- tetragonal Hf4C3N(110) (P4/mmm), film 6.9 angstroms in thickness: SOGGA (remark: doubtful: it includes the strain energy of another functional's geometry) surface energy per unit area 2.02 J/m²
- hexagonal titanium sulfide (TiS2) (P6_3mc): rVV10 volume per atom 19.9 Å3/atom [observed: TiS2 (C2/m): volume = 39.12 Å³/atom (diffraction)]
- tetragonal Ca2Pt4Zn3Ga intermetallic (P-4m2), neutral v_Ca, supercell of 30 atoms: DFT (r2SCAN) average outward displacement of the defect's nearest neighbors -0.015 Å, displacement d_max of the most displaced host atom 0.113 Å
- trigonal lead tin sulfide (PbSnS2) (P-3m1), (10-10) face, film 4.7 angstroms in thickness: HISS electron affinity χ 3.86 eV
- wurtz-stannite AgCd2GaS4, C_S (site 1 of 3), 1 out of 16: RS-DDH (remark: doubtful) calculated largest gap near E_F 1.251 eV [observed: undoped AgCd2GaS4 (Pmn21): band gap = 2.28 eV (single crystal, 297 K, optical absorption edge)]
- hexagonal gallium aluminum selenide (Ga3AlSe4) (P6_3mc): optB88-vdW calculated largest gap near E_F 1.111 eV, calculated electronic gap between occupied and empty levels 1.111 eV
- monoclinic SnH2F2 (P2_1): rVV10 calculated band gap 3.49 eV
- tetragonal LaYPd2 intermetallic (P4/mmm): HSE12s D(E) averaged from about 0.4 eV below to about 0.4 eV above E_F 0.659 states/eV per atom
- monoclinic palladium telluride (PdTe5) (P2/m): r²SCAN-L calculated band gap 0.00 eV
- rhombohedral magnesium cadmium zinc oxide (MgCdZn5O7) (R3m), neutral Cu_i, 42 atoms per supercell, pure elements as reference: DFT (PBEsol) E_form 2.14 eV
- monoclinic silver gallium sulfide (Ag2GaS3) (Cc), P_S (site 3 of 3), 1 out of 24: DFT (r2SCAN) lattice constant a 6.786 Å, lattice constant b 12.14 Å, c-axis lattice parameter 6.691 Å, average bond length at the dopant site (4 nearest neighbors) 2.390 Å, ΔV_atom/V_atom -0.145 %
- orthorhombic NbNi2 intermetallic (Cmcm), (100) face, film 7.8 angstroms in thickness: hybrid DFT (HSE06) work function 5.37 eV